DFT results

Compound & Space group & System & Method & Remark & Result & experiment \\
\hline
GdScO3 & No. 156 & - & HSEsol & - & largest spin moment on one atom 6.845 μB & - \\
AgCdCoF6 & P-31c & - & PBE+U & - & largest spin moment on one atom 2.930 μB & - \\
LiCrOF3 & No. 4 & - & DFT (r2SCAN) & - & largest spin moment on one atom 2.260 μB & - \\
Li5Cr4FeO10 & No. 166 & - & PBE+U & - & largest spin moment on one atom 4.280 μB & - \\
CdI2-type MnI2 & - & pressurized to 2 GPa & DFT (r2SCAN) & not the ground state & largest spin moment on one atom 4.354 μB & MnI2 (CdI2 type, P-3m1) at ambient pressure: ordered moment 4.6 μB (for Mn, helimagnetic phase) \\
CdCoO2 & No. 26 & ferromagnetic (001) sheets with alternating magnetization & DFT-PBE & - & largest spin moment on one atom 2.432 μB & - \\
K3MoCl6 & No. 225 & - & HSE06@PBE & - & largest spin moment on one atom 2.307 μB & - \\
Eu3Pd6Sn5 & Pmmn & - & PBE+U & - & largest spin moment on one atom 6.740 μB & - \\
O3-type NaCrS2 & - & -3% (0001) biaxial strain & DFT-PBEsol & - & largest spin moment on one atom 2.843 μB; energy relative to the unstrained cell 15.76 meV/atom; mean in-plane stress, positive in tension -4.861 GPa & unstrained NaCrS2 (R-3m): ordered moment 2.48 μB (for Cr, powder neutron diffraction) \\
CdCr3Ni8O16 & No. 115 & - & DFT (r2SCAN) & - & largest spin moment on one atom 2.110 μB & - \\
AgCoV3O8 & No. 8 & - & DFT (r2SCAN) & - & largest spin moment on one atom 2.620 μB & - \\
RbFeBO3 & No. 19 & - & DFT (r2SCAN) & - & largest spin moment on one atom 3.610 μB & - \\
FeSi & Fm-3m & - & hybrid DFT (HSE06) & not the ground state & largest spin moment on one atom 2.837 μB & - \\
KFeVF6 & No. 74 & - & PBE+U & - & largest spin moment on one atom 3.780 μB & - \\
CdMnTi2O6 & R3 & +1.5% biaxial strain in the (0001) plane & DFT (r2SCAN) & - & largest spin moment on one atom 4.481 μB & - \\
Na2Li6CrO6 & No. 185 & - & PBE+U & - & largest spin moment on one atom 1.960 μB & - \\
Sc4V3As3 & No. 186 & - & DFT-PBE & - & largest spin moment on one atom 0.000 μB & - \\
TiVO4 & No. 8 & +2.4% (010) biaxial strain & DFT-PBE & - & largest spin moment on one atom 0.736 μB; energy relative to the unstrained cell 11.84 meV/atom; mean in-plane stress, positive in tension 6.341 GPa & - \\
Li2IrO3 & No. 12 & - & HSE06@PBE & - & largest spin moment on one atom 0.552 μB & Li2IrO3 (Fddd): ordered moment 0.47 μB (for Ir, for a moment that rotates on an ellipse, at 5.6 K, by neutron diffraction, on a powder) \\
LiFeO2 & No. 166 & - & HSE03 & - & largest spin moment on one atom 0.915 μB & LiFeO2 (tetragonal, I41/amd): ordered moment 4.5 μB (for Fe, 77 K) \\
Co2Pd5Cu21 & No. 123 & - & DFT-PBE & - & largest spin moment on one atom 1.450 μB & - \\
AgNiHfO4 & No. 74 & - & DFT (r2SCAN) & - & largest spin moment on one atom 1.340 μB & - \\
LiMnO2 & No. 2 & - & DFT (r2SCAN) & - & largest spin moment on one atom 3.606 μB & LiMnO2 (Pmmn): ordered moment 3.69 μB (for Mn, 11 K, neutron powder diffraction) \\
LaYNi10 & No. 47 & - & DFT-PBE & - & largest spin moment on one atom 0.380 μB & - \\